[r²SCAN] Sr2N2Cl in #15, -3% (001) biaxial strain, out-of-plane dimension fixed (remark: without LO-TO splitting): top optical phonon = 1291 cm-1
[PBEsol] CdRhF6 in R-3 (remark: without LO-TO splitting): top optical phonon = 591 cm-1
[HSE06] TiAuCuZn in #216 (remark: without LO-TO splitting): top optical phonon = 227 cm-1
[PBEsol] Zn2HgAsI3 in #6, +2.4% (010) biaxial strain, out-of-plane dimension fixed (remark: without LO-TO splitting): top optical phonon = 249 cm-1
[r²SCAN] Ca3WO6 in P21/c, +1.2% biaxial strain in the (100) plane (remark: without LO-TO splitting): top optical phonon = 802 cm-1; vs observed: unstrained Ca3WO6 (P21/c): highest zone-centre phonon 810 cm⁻¹ (polycrystal, Raman)
[HSE06] TiNiCuSi2 in #119, using the ZrNiCuSi2 cell parameters (remark: without LO-TO splitting): top optical phonon = 531 cm-1
[SevenNet-0+D3(BJ) (machine-learned potential)] CsH2I in #59 (remark: doubtful: it relaxed to a cell whose proportions differ from the given one's by over 8%; without LO-TO splitting): top optical phonon = 4157 cm-1
[r²SCAN] CsMg4Bi3 in #123 (remark: without LO-TO splitting): top optical phonon = 260 cm-1
[r²SCAN+D3(BJ)] TiPtS2Se2 in #164 (remark: without LO-TO splitting): top optical phonon = 344 cm-1
[PBEsol] ReAlSi in #129 (remark: without LO-TO splitting): top optical phonon = 477 cm-1
[PET-OMAD-S (machine-learned potential)] hexagonal HfB2, uniaxially strained by +3% along [11-20] (remark: without LO-TO splitting): top optical phonon = 750 cm-1
[r²SCAN+D3(BJ)] tetradymite (Te2Bi2S) in #166 (remark: without LO-TO splitting): top optical phonon = 204 cm-1
[MACE-MPA-0 (machine-learned potential)] Ba2CuNiGe6 in #38, at a pressure of 2 GPa (remark: without LO-TO splitting): top optical phonon = 208 cm-1
[HSE06] Sc2Au3Zn in #164 (remark: without LO-TO splitting): top optical phonon = 233 cm-1
[PBEsol] ordered In2Sb0.5P0.5Bi in #82, under biaxial strain of +1% in the (001) plane (remark: without LO-TO splitting): top optical phonon = 284 cm-1
[HSE12s] Na3HgF6 in #146 (remark: without LO-TO splitting): top optical phonon = 421 cm-1
[PET-OMat-S (machine-learned potential)] TaHf2W3 in P4/mmm, on the lattice of TaNb2W3 (remark: without LO-TO splitting): top optical phonon = 183 cm-1
[HSEsol] CaLaAgGa in #216, using the CaLaCuGa cell parameters (remark: without LO-TO splitting): top optical phonon = 189 cm-1
[PBE0+SOC] CsBaF3 in #161 (remark: without LO-TO splitting): top optical phonon = 369 cm-1
[PET-MAD-S 1.6 (machine-learned potential)] ordered Ge0.5Si2.5C in #25 (remark: without LO-TO splitting): top optical phonon = 705 cm-1
[r²SCAN+D3(BJ)] GaBr2I in #12, at a pressure of 1 GPa (remark: without LO-TO splitting): top optical phonon = 316 cm-1
[PET-MAD-S 1.6 (machine-learned potential)] La3Tl2Ga in #164 (remark: without LO-TO splitting): top optical phonon = 109 cm-1
[PBEsol] SrBaSi in #131 (remark: without LO-TO splitting): top optical phonon = 207 cm-1
[r²SCAN] BeSiSb2 in I-42d (remark: without LO-TO splitting): top optical phonon = 502 cm-1
[rev-vdW-DF2] Rb2LiIrBr6 in #164 (remark: without LO-TO splitting): top optical phonon = 297 cm-1
[rVV10] ZrSn2S5Se in #156 (remark: without LO-TO splitting): top optical phonon = 329 cm-1
[BEEF-vdW] Sc2InN3 in Immm, at 10 GPa (remark: without LO-TO splitting): top optical phonon = 571 cm-1
[PET-OMat-S+D3(BJ) (machine-learned potential)] ordered Mg0.5Hg0.5Te in #115, under biaxial strain of -1% in the (001) plane (remark: without LO-TO splitting): top optical phonon = 258 cm-1
[SevenNet-0+D3(BJ) (machine-learned potential)] SiSSe in #12, under biaxial strain of -4.5% in the (001) plane (remark: without LO-TO splitting): top optical phonon = 590 cm-1
[PBEsol] Ti3Mn2Pd in #123 (remark: without LO-TO splitting): top optical phonon = 361 cm-1
[r²SCAN] Mg8Cu2AlZn in #89, +1% strain along the [001] axis, no transverse cell relaxation (remark: without LO-TO splitting): top optical phonon = 308 cm-1
[MACE-MPA-0 (machine-learned potential)] L10 ZnPt in P4/mmm (remark: without LO-TO splitting): top optical phonon = 176 cm-1